SnGeTe2 (R-3m, no. 166), +3.6% biaxial strain in the (0001) plane, other dimensions held | MACE-MPA-0 (machine-learned potential) | lowest q = 0 optical phonon frequency ν_opt (minus sign if imaginary) -78.38 1/cm
ScB3P4 (Imm2, no. 44), at 3 GPa | rVV10 | length of lattice vector a 3.201 Å | b lattice parameter 10.28 Å | lattice parameter c 7.422 Å | ρ_calc 2.737 g/cm^3 | average distance from each atom to its closest neighbor 1.950 Å | average distance from the P site to the atoms in its nearest-neighbour shell 1.902 Å
Hf2N2O (Cm, no. 8), +6.75% shear strain between [010] and [100] | DFT-PBEsol | strain energy per atom 23.99 meV atom⁻¹ | shearing stress 9.709 GPa
InTe, ultrathin sheet, on the lattice of InSe | DFT-PBEsol | computed E_g^dir 1.594 eV
1T-PtSe2 (P-3m1, no. 164) | optB88-vdW (remark: doubtful: it relaxed to a cell whose proportions differ from the given one's by over 8%; without LO-TO splitting) | highest phonon wavenumber at q = 0 (without LO–TO splitting) 216 1/cm
Mo2Ru5Co (Amm2, no. 38), +2% biaxial strain in the (010) plane | DFT-PBEsol | DOS within ~0.2 eV of E_F 0.931 states/eV per atom
TaRuCu2 (P4/mmm, no. 123) | DFT-PBE | formation energy per atom -0.02 eV per atom
Nb5N6 (P6_3/mcm, no. 193), -0.8% biaxial strain in the (10-10) plane | MACE-MPA-0 (machine-learned potential) | atomic volume 11.2 Å3/atom; vs observed: unstrained Nb5N6 (P63/mcm): volume = 11.02 Å³/atom (diffraction)
BaAl2ZrO6 (R32, no. 155), at 4 GPa | rigid-ion Morse (force field) | atomic volume 10.7 Å3/atom
AlN (Fm-3m) | DFT-PBEsol (remark: without LO-TO splitting) | highest phonon wavenumber at q = 0 (without LO–TO splitting) 476 1/cm; vs observed: AlN (F-43m): highest zone-centre phonon = 646 cm⁻¹ (film, infrared spectroscopic ellipsometry)
MnFeNi (P3m1, no. 156) | MEAM (force field) | atomic volume 11.7 Å3/atom
Al5Ga3N8 (P-4, no. 81), -2.4% biaxial strain in the (100) plane | PBE+D4 | atomic volume 10.5 Å3/atom
AuInSi (I4mm, no. 107) | PW91 | atomic volume 20.6 Å3/atom
TiMnSi2 (P2_1, no. 4) | PET-OMat-S (machine-learned potential) | polycrystalline shear modulus in the Voigt-Reuss-Hill approximation 71.85 GPa | VRH Young's modulus 183.7 GPa | Poisson's ratio ν_H in the Hill approximation 0.278 | longitudinal sound velocity v_l (polycrystalline) 6.884 km s⁻¹ | speed of sound (shear waves, polycrystal) 3.815 km s⁻¹ | Θ_D (elastic) 533.1 K
Ta2Nb4C3 (P-3m1, no. 164), +1.5% uniaxial strain along [1-100] | SevenNet-l3i5 (machine-learned potential) | strain energy per atom 2.343 meV atom⁻¹ | uniaxial stress (tension positive) 3.537 GPa
Cs4BiTaBr12 (P-3m1) | HSEsol | computed band gap 1.82 eV